Rb2CaMgF6 (space group Fm-3m)
functional: r2SCAN meta-GGA
atomic volume: 15.2 Å^3/atom

zircon-type LuPO4 (space group I41/amd), -1.5% uniaxial strain along [001]
functional: DFT (PBEsol)
atomic volume: 11.4 Å^3/atom
measured: unstrained LuPO4 (I41/amd): volume 11.40 Å³/atom (diffraction)

Nb2TaVC4 (space group R-3m)
functional: DFT (PBEsol)
atomic volume: 10.4 Å^3/atom

B6Ge (space group R-3m)
functional: HISS
atomic volume: 9.4 Å^3/atom

AgAu2TeSe3I (space group Cm), uniaxial strain ε = -1.5% along [001]
functional: DFT (PBEsol)
atomic volume: 26.8 Å^3/atom

CSbO3 (space group R-3m)
functional: r2SCAN+D3(BJ)-ATM
atomic volume: 12.9 Å^3/atom

Ge2N2O (space group I4/mmm)
functional: DFT-LDA
atomic volume: 13.4 Å^3/atom
measured: Ge2N2O (Cmc21): volume 13.68 Å³/atom (diffraction)

GeSi6C (space group R3m), +2.4% uniaxial strain along [1-100]
functional: r2SCAN meta-GGA
atomic volume: 18.4 Å^3/atom

B2AsSb (space group R3m), uniaxial strain ε = +3% along [1-100]
functional: r2SCAN meta-GGA
atomic volume: 16.3 Å^3/atom

NaSr2InI2Br4 (space group P1), P = 0.5 GPa
functional: MACE-MPA-0 (machine-learned potential)
atomic volume: 39.6 Å^3/atom

SiTeI (space group C2/m)
functional: BEEF-vdW
atomic volume: 40.8 Å^3/atom

Sr2CaAu3Si6 (space group C2/m)
functional: DFT (PBEsol)
atomic volume: 20.7 Å^3/atom

In4AsSb3 (space group Pmm2), +2% biaxial strain in the (001) plane
functional: HSE06 hybrid DFT
atomic volume: 34.0 Å^3/atom

ordered Cd0.5Zn0.5Se0.75Te0.25 (space group C2)
functional: Stillinger-Weber (force field)
atomic volume: 26.6 Å^3/atom

PbBi2O4 (space group R-3m)
functional: r2SCAN+rVV10
atomic volume: 19.3 Å^3/atom

LaGa6Si (space group P4/mmm)
functional: optB88-vdW
atomic volume: 20.8 Å^3/atom